According to HSE06+D3(BJ), C5H10N10S2 (No. 2) has a lowest optical phonon at the zone centre (negative if imaginary) of 28.59 cm⁻¹.
According to PBEsol, Eu3Bi2 (No. 167) has a volume of 41 Å³/atom.
According to HSE06+D3, TeI4 (No. 141) (-2.4% biaxial strain in the (001) plane) has a strain normal to the (001) plane of 1.782 %.
At the r2SCAN level, Cr2Pt3 (No. 139) (remark: doubtful: it relaxed to a cell whose proportions differ from the given one's by over 8%) shows a density of states within about 0.2 eV of the Fermi level of 0.968 states/eV per atom, a spin polarisation near the Fermi level of 64.95 % and a largest spin moment on one atom of 3.267 μB.
According to WC, PbSiO3 (No. 221) has a formation energy of -1.9 eV/atom. When PbSiO3 (phase not stated) is measured, the formation enthalpy is -1145.7 kJ/mol (298 K).
At the PBEsol level, Cs2BaTe2 (No. 72) shows a hole mass (harmonic mean over directions) of 0.960 m_e.
At the PBEsol+DMFT level, ZrNi2Si2 (No. 139) (-2% biaxial strain in the (100) plane) shows a largest lasting moment of a d shell in the paramagnet of 0.055 μB, a largest instantaneous moment of a d shell of 0.961 μB and a mass enhancement of the quasiparticles of 1.127.
At the PBEsol level, LuVO3 perovskite (at 10 GPa) shows a density of states within about 0.4 eV of the Fermi level of 0.461 states/eV per atom, a spin polarisation near the Fermi level of 95.90 % and a largest spin moment on one atom of 1.761 μB. Measurements on LuVO3 (Pnma) at ambient pressure find an ordered moment of 1.2 μB (single crystal, for V, single-crystal neutron diffraction and spherical neutron polarimetry).
According to PBEsol, AlCo3 (Pm-3m) (-1.5% biaxial strain in the (001) plane) has a net magnetic moment of 0.9 μB/atom.
According to PET-MAD-S 1.6 (machine-learned potential), Sc2RuPt (No. 225) has a volume of 17 Å³/atom.
According to DD-RSH-CAM, BaSn2O3 (No. 15) (at 2 GPa) has a calculated smallest direct gap of 2.500 eV.
At the HSE03 level, HfTiZr4Si4 (P4/m) (+2% biaxial strain in the (001) plane) shows a density of states within about 0.2 eV of the Fermi level of 0.715 states/eV per atom, an energy relative to the unstrained cell of 11.94 meV/atom and a mean in-plane stress, positive in tension of 4.943 GPa.